{"compound": "PtP2H2", "space_group": "Fd-3m", "method": "HSE", "calculated smallest direct band-gap energy E_g,dir [eV]": 2.14}
{"compound": "Rb2SeBr6", "space_group": "Fm-3m", "method": "HSE", "calculated smallest direct band-gap energy E_g,dir [eV]": 2.61}
{"compound": "V4O9", "space_group": "Cm", "method": "HSE", "calculated smallest direct band-gap energy E_g,dir [eV]": 0.80}
{"compound": "CsKTa2S6", "space_group": "P3m1", "method": "HSE", "calculated smallest direct band-gap energy E_g,dir [eV]": 0.89}
{"compound": "Ra2TiPoO6", "space_group": "P4mm", "method": "r2SCANh", "calculated smallest direct band-gap energy E_g,dir [eV]": 3.16, "density ρ [g/cm^3]": 8.47, "E_hull (compound itself excluded from the hull) [meV per atom]": 0}
{"compound": "BiHgO2I", "space_group": "P2_1/m", "method": "HSE", "calculated smallest direct band-gap energy E_g,dir [eV]": 2.74}
{"compound": "Li2WS4", "space_group": "I-4", "method": "r²SCAN", "calculated smallest direct band-gap energy E_g,dir [eV]": 2.45}
{"compound": "Rb2PdH4", "space_group": "P4_2/mnm", "method": "HSE", "calculated smallest direct band-gap energy E_g,dir [eV]": 4.33, "density ρ [g/cm^3]": 3.11, "E_hull (compound itself excluded from the hull) [meV per atom]": -45}
{"compound": "RbRe3Br10", "space_group": "C2/m", "method": "HSE", "calculated smallest direct band-gap energy E_g,dir [eV]": 1.53, "calculated electronic band gap E_g with SOC included [eV]": 1.51}
{"compound": "ZnHfTeO6", "space_group": "P321", "method": "r2SCANh", "calculated smallest direct band-gap energy E_g,dir [eV]": 4.94, "calculated electronic band gap E_g with SOC included [eV]": 4.88, "density ρ [g/cm^3]": 7.52, "E_hull (compound itself excluded from the hull) [meV per atom]": -40}
{"compound": "SrCO3", "space_group": "P21/m", "method": "GGA-PBE", "calculated smallest direct band-gap energy E_g,dir [eV]": 4.71}
{"compound": "K2AuAs", "space_group": "Cmcm", "method": "HSE", "calculated smallest direct band-gap energy E_g,dir [eV]": 1.57}
{"compound": "Rb3InSn4", "space_group": "Cmcm", "method": "HSE", "calculated smallest direct band-gap energy E_g,dir [eV]": 1.11}
{"compound": "Cs2HfF6", "space_group": "P-3m1", "method": "HSE", "calculated smallest direct band-gap energy E_g,dir [eV]": 9.57}
{"compound": "chalcopyrite CuAlTe2", "expt.": "band gap 2.18 eV (single crystal, 80 K, absorption edge from transmission and reflection), density 5.5 g/cm³ (chalcopyrite)", "method": "HSEsol", "calculated smallest direct band-gap energy E_g,dir [eV]": 2.24, "density ρ [g/cm^3]": 5.35}
{"compound": "BaXeF8", "space_group": "P422", "method": "HSE", "calculated smallest direct band-gap energy E_g,dir [eV]": 4.72, "calculated electronic band gap E_g with SOC included [eV]": 4.40, "density ρ [g/cm^3]": 4.66, "E_hull (compound itself excluded from the hull) [meV per atom]": 24}